With PBE, we obtain for W2MoSi6 (Fmmm) (+1.6% uniaxial strain along [010]) a volume of 13.8 Å³/atom.
With PBE+U+D3(BJ), we obtain for rhombohedral Cu3AgO2 (R-3m, #166) (remark: without LO-TO splitting) a highest zone-center phonon frequency of 602 cm-1.
Calculations on rhombohedral NiCdO2 (R-3m, #166) with LDA yield a largest spin moment on one atom of 1.432 μB.
With LAK, we obtain for cubic gallium phosphide (F-43m, #216) (with the lattice vectors of GaAs) a shear modulus (Hill average) of 48.90 GPa, a Young's modulus (Hill average) of 108.1 GPa, an elastic constant C11 of 97.49 GPa, an elastic constant C12 of 19.73 GPa and an elastic constant C44 of 56.99 GPa. As measured, unstrained GaP (F-43m) has a shear modulus of 56 GPa (polycrystal, 298 K) and a Young's modulus of 140 GPa. As measured, unstrained GaP (cubic, F-43m) has a C44 of 70.3 GPa. As measured, unstrained GaP (zinc blende, F-43m) has a C11 of 140.5 GPa (300 K) and a C12 of 62.03 GPa (300 K).
Calculations on rhombohedral ordered ZnS0.8Se0.2 (R3m, #160) with PBE yield a hole mass (harmonic mean over directions) of 0.400 m_e.
Calculations on a two-dimensional crystal of InAl5Te3Se3 (biaxial in-plane strain ε = +2%) with PBEsol yield a hole mass (harmonic mean over directions) of 2.002 m_e, an energy relative to the unstrained cell of 6.253 meV/atom and a mean in-plane stress, positive in tension of 1.451 N/m.
Calculations on trigonal In3NPAs (P3m1, #156) with r2SCAN+D3(BJ) yield a density of states within about 0.2 eV of the Fermi level of 0.104 states/eV per atom.
Calculations on orthorhombic Sn4Na9 (Cmcm, #63) (+4.5% [010]/[001] shear strain) with vdW-DF yield a computed band gap of 0.00 eV.
Calculations on monoclinic SnBaN2C2S2Cl2 (Pm, #6) with SevenNet-l3i5 (machine-learned potential) yield a lowest optical phonon at the zone centre (negative if imaginary) of -99.05 cm⁻¹.
With PBE+D4, we obtain for In2GaAs3 (I-4m2) (+2.4% biaxial strain in the (001) plane) a volume of 27.3 Å³/atom.
Calculations on hcp Ru (P63/mmc) (-3.6% biaxial strain in the (11-20) plane, other dimensions held) with PBEsol yield a computed band gap of 0.00 eV. Measurements on unstrained Ru (hexagonal, P63/mmc) find a band gap of 0 eV (a metal, no gap).
Calculations on tetragonal ThSbSe (P4/nmm, #129) with SevenNet-0 (machine-learned potential) yield a lowest optical phonon at the zone centre (negative if imaginary) of 39.72 cm⁻¹.
With PW91, we obtain for monoclinic In2Cd3GeO8 (Cm, #8) (remark: doubtful: it includes the strain energy of another functional's geometry) a formation energy of -1.31 eV/atom.
Calculations on trigonal HgLiB2C2 (P-3m1, #164) (P = 4 GPa) with r2SCAN+D3(BJ)-ATM yield a volume of 9.9 Å³/atom.
Calculations on IrCoAl2 (P4/mmm) with LDA yield a bulk modulus of 232 GPa.
With PET-OMat-S (machine-learned potential), we obtain for cubic Al2CoRu (Fm-3m, #225) a shear modulus (Hill average) of 107.5 GPa, a Young's modulus (Hill average) of 270.0 GPa, an elastic constant C11 of 307.7 GPa, an elastic constant C12 of 123.1 GPa, an elastic constant C44 of 119.0 GPa and a Poisson's ratio (Hill average) of 0.256.
With PBE, we obtain for orthorhombic ordered YSc0.5In0.5N2 (Pmmm, #47) (+2.25% [100]/[010] shear strain) (remark: doubtful) a mean electronic relative permittivity of 10.93 and a long-wavelength refractive index (mean over directions) of 3.306.
With RPBE, we obtain for monoclinic MnHgS2 (Cm, #8) a largest spin moment on one atom of 4.460 μB.
With PBEsol, we obtain for hexagonal HfPbSi3O9 (P-6c2, #188) a volume of 13.7 Å³/atom.
With PBE+D3(BJ), we obtain for ZnSnN2 (R3m) (+0.75% biaxial strain in the (11-20) plane) a volume of 14.1 Å³/atom.
Calculations on triclinic SnRb4O4 (P-1, #2) (+3% uniaxial deformation along [100]) with PBEsol0 yield a computed smallest direct gap of 4.393 eV.
With LDA, we obtain for hexagonal ordered InGa0.5Al0.5O3 (P-6m2, #187) (+1.5% uniaxial deformation along [11-20]) an energy relative to the unstrained cell of 1.443 meV/atom and a uniaxial stress, positive in tension of 2.915 GPa.
Calculations on ferroelectric orthorhombic zirconium dioxide with HSE06@PBE yield a computed smallest direct gap of 6.072 eV. When ZrO2 (monoclinic, P21/c) is measured, the smallest direct gap is 5.3 eV (electron energy loss spectroscopy).
With MACE-MPA-0 (machine-learned potential), we obtain for hexagonal MoNb2N3 (P-6m2, #187) (+1.5% uniaxial deformation along [1-100]) a volume of 10.7 Å³/atom.